We ran DFT-PBEsol on Al5In3Sb8 [Cm, monoclinic] (biaxially strained by +3% in the (010) plane) and found that its atomic volume is 32.4 Å^3/atom.
When Ge2V2Te5 [P-3m1, trigonal] is calculated with rSCAN, the net magnetic moment μ is 0.46 Bohr magnetons per atom.
We ran PBE+D3(BJ) on Ga2TeSe [P-6m2] (remark: without LO-TO splitting) and found that its maximum zone-center phonon frequency (no LO-TO splitting) is 294 1/cm.
When MoGePt [I4mm, tetragonal] is calculated with optB86b-vdW, the calculated band gap is 0.00 eV.
When rock-salt KCl [Fm-3m, cubic] is calculated with DFT-r2SCAN, the atomic volume is 31.1 Å^3/atom. Measurements on it find a volume of 31.15 Å³/atom (diffraction).
We ran revTPSS on ZnCd5O6 [P2/m, monoclinic] (remark: doubtful) and found that its density of states within about 0.4 eV of the Fermi energy is 0.042 states/eV per atom.
We ran DFT-PBEsol on MoWO6 [I4/mmm, tetragonal] (at 7.5 gigapascals) and found that its lattice parameter a is 5.317 Å, its c is 15.05 Å, its crystal density is 5.865 g/cm³, its mean NN distance is 1.866 Å, its smallest first-neighbour distance of oxygen is 1.859 Å and its maximum first-shell bond length around oxygen is 1.907 Å.
We ran DFT-r2SCAN on NbHf2O6 [P-3m1, trigonal] and found that its ΔEf is -3.41 eV/atom.
When InTlGeCl3I3 [R3m, rhombohedral] is calculated with rev-vdW-DF2, the atomic volume is 32.4 Å^3/atom.
When In [I4/mmm, tetragonal] is calculated with PW91, the density of states within about 0.4 eV of the Fermi energy is 0.485 states/eV per atom.
When AlGa2ScO6 [R3, rhombohedral] (-3% biaxial strain in (0001), no Poisson relaxation) is calculated with PBEsol0, the calculated band gap is 7.39 eV.
We ran PET-OMAD-S (machine-learned potential) on Rb2Mg5Sn3 [I4/mmm] and found that its bulk modulus K is 21 GPa.
We ran DFT-PBEsol on YScAlN3 [P3m1] (remark: doubtful: the gap is so narrow that the bands may be inverted) and found that its direction-averaged hole mass mh (harmonic mean) is 0.417 mₑ.
When Ge3Si3N8 [P-6, hexagonal] (biaxially strained by -1% in the (0001) plane) is calculated with DFT-PBEsol, the out-of-plane strain ε⊥ for the (0001) orientation is 0.449 %.
We ran DFT-PBE on GaAl3N4 [P3m1, trigonal] (+3% shear deformation between [1-100] and [0001]) and found that its mean NN distance is 1.910 Å, its smallest first-neighbour distance of nitrogen is 1.903 Å and its maximum first-shell bond length around nitrogen is 1.988 Å.
When InZnScC2 [P-4m2, tetragonal] is calculated with DFT-PBE, the ΔEf is 0.49 eV/atom.
We ran DFT-PBEsol on YN [P63/mmc, hexagonal] and found that its calculated band gap is 0.61 eV. Experiment gives YN (Fm-3m) a band gap of 1.5 eV.
We ran DFT-r2SCAN on Fe3VN [P4/mmm, tetragonal] (biaxially strained by -1% in the (110) plane) (remark: doubtful) and found that its calculated band gap is 0.00 eV.
We ran rev-vdW-DF2 on SbB3N4 [P-6m2, hexagonal] and found that its crystal density is 3.849 g/cm³, its mean NN distance is 1.737 Å, its lattice parameter a is 3.007 Å, its c is 11.58 Å and its ⟨dNN⟩ (Sb site, 3-fold coordination) is 1.736 Å.
When TiHfPb2O6 [Amm2, orthorhombic] is calculated with DFT-PBEsol (remark: doubtful), the electron band mass is 0.78 mₑ.
We ran DFT-PBE on Al2Ga2N3As [Cm, monoclinic] and found that its density of states within about 0.2 eV of the Fermi energy is 0.094 states/eV per atom.
When Sn2ZrSr3O9 [Cmmm, orthorhombic] (+2% biaxial strain in (010), no Poisson relaxation) is calculated with DFT-PBEsol, the electron band mass is 0.30 mₑ.
When AlMg14Sb [P-6m2, hexagonal] is calculated with SevenNet-l3i5 (machine-learned potential), the atomic volume is 22.5 Å^3/atom.
When cubic Ag2O (biaxially strained by -1.5% in the (001) plane) is calculated with PET-OMat-S (machine-learned potential) (remark: without LO-TO splitting), the maximum zone-center phonon frequency (no LO-TO splitting) is 529 1/cm. Experimentally, unstrained Ag2O (Pn-3m) has a highest zone-centre phonon of 540 cm⁻¹ (powder, 300 K, far-infrared absorption).